First-principles data

formula, space group, theory, energy of formation [eV per atom], expt.
pyrite-type As2Si, Pa-3, r2SCAN meta-GGA, 0.0, "As2Si (Pbam): formation enthalpy -11.1 kJ/mol (298 K, direct synthesis drop calorimetry)"
KO3Pt, Pm-3m, r2SCAN meta-GGA, -0.7, -